DFT results

Measurements on bulk GaAs (zincblende, F-43m) find a band gap of 1.43 eV. According to HSE06@PBE, the (11-20) surface of wurtzite GaAs (P63mc) (8.0 Å film) has a computed band gap of 1.99 eV.
At the DFT (PBEsol) level, neutral Vac(Se) (next to 2 Nb and 1 W) in a sheet of NbS2Se2W (36-atom cell) (remark: doubtful) shows a work function φ of 5.61 eV.
According to DFT (PBE), Sr4Pt3AuAs4 (P63/mmc) has a formation enthalpy of -0.99 eV/atom.
At the PET-MAD-S 1.6+D3(BJ) (machine-learned potential) level, a two-dimensional (2D) nanosheet of S3Sb4Te3 (C2/m, #12) (2 layers) shows a cleaving energy of 0.31 J/m².
At the SevenNet-l3i5 (machine-learned potential) level, beta1-NiZn shows a formation enthalpy of -0.26 eV/atom.
At the HSE06 hybrid DFT level, a two-dimensional (2D) nanosheet of S2Sn shows a computed width of the largest electronic gap close to EF of 2.450 eV and a computed electronic gap between occupied and empty levels of 2.450 eV.
According to PET-OMat-S (machine-learned potential), Al4AsP3 (P-43m, #215) has a shear modulus (VRH average) of 44.97 GPa, a Young's modulus E in the Hill approximation of 113.3 GPa, a maximum phonon frequency at Γ (simulation cell) of 415.6 cm-1, a formation energy referenced to the F-43m phases of AlP and AlAs of 4.913 meV/atom, a ν (Hill average) of 0.260 and an empirically predicted hardness HV of 6.790 GPa.
According to DFT (PBE), the (110) facet of zinc-blende CSn (7.2 Å film, hydrogen-capped) has an electron affinity (EA) of 2.58 eV.
Experimentally, undoped ZnS (6H, P63mc) has a band gap of 3.84 eV. According to DFT (PBEsol), Li substituting for Zn (site 2 of 3) in 6H-ZnS (P63mc) (1 in 18) has a computed width of the largest electronic gap close to EF of 2.094 eV and a computed electronic gap between occupied and empty levels of 0.000 eV.
At the DFT (PBEsol) level, Ga2In3Sb5 (R3m, #160) (remark: doubtful) shows a density of states N(E) averaged over approximately EF ± 0.4 eV of 0.062 states/eV per atom.
Experiment gives BiZn (P63mc) a volume of 33.44 Å³/atom (diffraction). According to DFT (PBEsol), BiZn (Pbca, #61) has a volume of 26.1 Å³ per atom.
According to rev-vdW-DF2, FeMnP2S6 (C2, #5) has a density of states N(E) averaged over approximately EF ± 0.2 eV of 0.744 states/eV per atom, a spin polarization near EF of -2.31 % and a largest on-site spin moment of 3.861 Bohr magnetons.
At the DFT (PBEsol) level, a thin film exposing the (100) face of O2W (about 10 Å thick) shows a density of states N(E) averaged over approximately EF ± 0.2 eV of 0.333 states/eV per atom.
According to DFT-LDA, the (100) facet of CoRh (Pmmn, #59) (9.1 Å film) has a work function φ of 4.98 eV.
At the DFT (PBEsol) level, Si(Al) in C15 Al2Y (1 in 16) shows a density of states N(E) averaged over approximately EF ± 0.4 eV of 0.484 states/eV per atom.
At the r2SCAN meta-GGA level, ZrTi2N3 (P-3m1) shows a volume of 10.4 Å³ per atom.
At the DFT (PBEsol) level, neutral Vac(Al) (site 5 of 6) in Al3CoTi2 (Pmm2, #25) (48-atom cell) shows a density of states N(E) averaged over approximately EF ± 0.4 eV of 0.768 states/eV per atom, a spin polarization near EF of 0.71 %, a net μ_spin per cell of 2.516 Bohr magnetons and a largest on-site spin moment of 0.819 Bohr magnetons.
At the DFT (PBEsol) level, the (11-20) surface of TaNbN2 (P-6m2) (4.5 Å film) shows a work function φ of 3.83 eV.
At the PET-OMat-S (machine-learned potential) level, C2SiW (R3m, #160) shows a bulk modulus B of 218 GPa.
At the WC level, the (110) surface of chalcopyrite MgSiAs2 (I-42d) (12.6 Å film) shows a VBM depth below vacuum of 5.17 eV.
In the lab, N4Si3 (amorphous) shows an electron affinity of 2 eV. According to DFT (PBEsol), the (0001) facet of β-N4Si3 (5.9 Å film) has an electron affinity (EA) of 4.04 eV.
At the PET-OMat-S (machine-learned potential) level, Ge3Si2Sn5 (R3m, #160) shows a formation enthalpy of 0.12 eV/atom.
At the DFT (PBEsol) level, the (100) facet of CuNi (C2/m, #12) (8.1 Å film) shows an average nearest-neighbour interatomic distance of 2.431 Å, a height difference between the highest and lowest nuclei in the film of 6.147 Å and a min. internuclear distance of 2.395 Å.
According to HSEsol, smithsonite (ZnCO3) (R-3c) has a computed width of the largest electronic gap close to EF of 5.702 eV and a computed electronic gap between occupied and empty levels of 5.702 eV.